Calculated properties

According to DFT (PBEsol), CsNaSn2Se5 [No. 9] has a net moment of 0.0 μB per atom. According to HSE06 hybrid DFT, Y2Cu2TeSe3 [Cm] has an energy of formation of -1.4 eV per atom. At the r2SCAN+rVV10 with independent particles and HSE06's gap, at 589 nm level, CaH2 [No. 225] (gap: HSE06, wavelength: 589, thickness: 500) shows a refractive index at 589 nm, if that lies below the direct gap of 1.93 and a birefringence at 589 nm, if that lies below the direct gap of 0.000. According to r2SCAN+rVV10, Na3Ag4Te4 [No. 99] has a density of 5.77 g/cm³, an energy above competing phases of 36 meV/atom, a cohesive energy of 2.87 eV/atom and a states at Fermi level of 0.45 per eV per atom. According to r2SCAN meta-GGA, NaCl-type ThP has a net moment of 0.0 μB per atom. At the r2SCAN+rVV10 level, RbK4Cl5 [Pmmm] shows a density of 2.01 g/cm³, an energy above competing phases of 44 meV/atom and a cohesive energy of 3.35 eV/atom. At the r2SCAN meta-GGA level, La3MnAs3O [R3m] shows a net moment of 0.0 μB per atom. At the G0W0 with the Bethe-Salpeter equation (from r2SCAN) level, ordered Cs0.5Na0.5Br [No. 123] (remark: estimated for the indirect exciton, with the direct one at 5.66 eV) shows a calculated optical gap by G0W0 and the Bethe-Salpeter equation of 5.49 eV. According to r2SCAN+U, FeSi(PO4)2 [C2/m] has a density of 3.67 g/cm³ and an energy above competing phases of 41 meV/atom. At the HSE06 hybrid DFT level, Cu2SiS3 [No. 36] shows a calculated least direct gap of 2.63 eV. Experimentally, Cu2SiS3 (Cc) has a band gap of 2.56 eV (powder). According to DFT (PBEsol), Y2Fe3Co [No. 194] has a volume of 15 Å³ per atom. At the r2SCAN+rVV10 fit to orders level, NaMnBi [No. 129] (transition: Néel) shows a Curie-Weiss temperature by the fit to orders of -1405 K, a magnon bandwidth by the fit to orders of 111 meV and a magnon speed by the fit to orders of 25.1 km/s. At the r2SCAN meta-GGA level, RbSrTiNbO6 [No. 8] shows a calculated least direct gap of 2.80 eV. At the PBEsol+DMFT at 600 K with a fixed double counting level, Co2Ni3Be [No. 123] (double counting: fixed, kelvin: 600) shows a magnetic ions' share of the states at the poorer edge of the gap by DMFT, taken as 0 if there is no gap or a wide band sets it of 0.0 %. At the r2SCAN+rVV10 level, V2CCl2 [P-3m1] shows a largest atomic moment of 0.61 μB, a magnetisation of 0.00 T, a size of the spin polarisation at Fermi level of 0.0 % and a lead of parallel spins over the best other order of -5 meV per magnetic atom. At the r2SCAN meta-GGA level, LiBC [P63/mmc] shows a volume of 8 Å³ per atom. According to r2SCAN meta-GGA, LiMn8Ge3 [No. 71] has a density of 7.06 g/cm³, a cohesive energy of 3.39 eV/atom and a states at Fermi level of 0.40 per eV per atom. According to r2SCAN meta-GGA, L12 Mn3Ir has a net moment of 0.9 μB per atom. According to HSE06 hybrid DFT, ordered Na0.5Li0.5CuTe [No. 99] has an energy of formation of -0.7 eV per atom. At the DFT (PBE) level, ScNiP [No. 189] shows a volume of 14 Å³ per atom. According to DFT (PBE), pyrite-type PtSb2 [No. 205] has a net moment of 0.0 μB per atom. At the r2SCAN+rVV10 level, RbAuO [No. 62] shows a net moment of 0.0 μB per atom. According to r2SCAN+rVV10, ThMn2BiN [No. 63] has a density of 9.19 g/cm³, an energy above competing phases of 31 meV/atom, a cohesive energy of 4.98 eV/atom and a states at Fermi level of 0.38 per eV per atom. According to r2SCAN meta-GGA, CaBe2Ge2-type GdIr2Si2 has an energy of formation of -1.1 eV per atom. According to DFT (PBE), La2CrO6 [No. 15] has a volume of 15 Å³ per atom. Experiment gives La2CrO6 (C2/c) a volume of 14.26 Å³/atom (diffraction). At the HSE06 hybrid DFT level, Cs2NiO3 [No. 63] shows a band gap by HSE06 of 1.77 eV. At the r2SCAN+rVV10 level, Sr4As2O [No. 139] shows a net moment of 0.0 μB per atom. According to DFT (PBE), LiCaP [No. 189] has an energy of formation of -1.1 eV per atom. According to r2SCAN meta-GGA, NaTaO3 [R-3c] has a net moment of 0.0 μB per atom. At the r2SCAN meta-GGA level, K3BAs2 [No. 71] shows an energy of formation of -0.5 eV per atom. At the r2SCAN meta-GGA level, LiCoO2 [No. 2] shows a density of 5.14 g/cm³, an energy above competing phases of 86 meV/atom and a cohesive energy of 4.66 eV/atom. When LiCoO2 (layered rhombohedral, R-3m) is measured, the density is 5.05 g/cm³. At the HSE06 hybrid DFT level, KNaFeO(PO4) [No. 11] shows a net moment of 0.0 μB per atom.